Benchmark for C2H7CeO8S (P-1)

Volume. Calculations give 9.54 Å³/atom with r2SCAN+rVV10. Measurements give 9.84 Å³/atom (100 K, diffraction).